{"compound": "Fe3Ge", "space_group": "Fm-3m, No. 225", "system": "+1.2% uniaxial strain along [111]", "method": "BEEF-vdW", "density of electronic states g(E) within roughly 0.2 eV on either side of the Fermi level [states/eV per atom]": 0.860, "Fermi-surface average of vF [10⁵ m/s]": 3.236, "spin polarisation in the vicinity of the Fermi level [%]": -28.05, "max. atomic spin moment ms [μB]": 2.534, "strain energy per atom [meV atom⁻¹]": 1.480, "axial stress under uniaxial loading (tensile positive) [GPa]": 3.357, "experiment": "unstrained Fe3Ge (Pm-3m): ordered moment = 2.2 μB (for Fe, by magnetisation measurements)"}
{"compound": "ordered Cd0.25Hg0.75Se0.25Te0.75", "space_group": "Amm2, No. 38", "method": "DFT (r2SCAN)", "lattice parameter a [Å]": 4.570, "lattice parameter b [Å]": 9.159, "cell length c [Å]": 12.95, "mass per unit volume [g/cc]": 7.205, "mean nearest-neighbour distance [Å]": 2.762}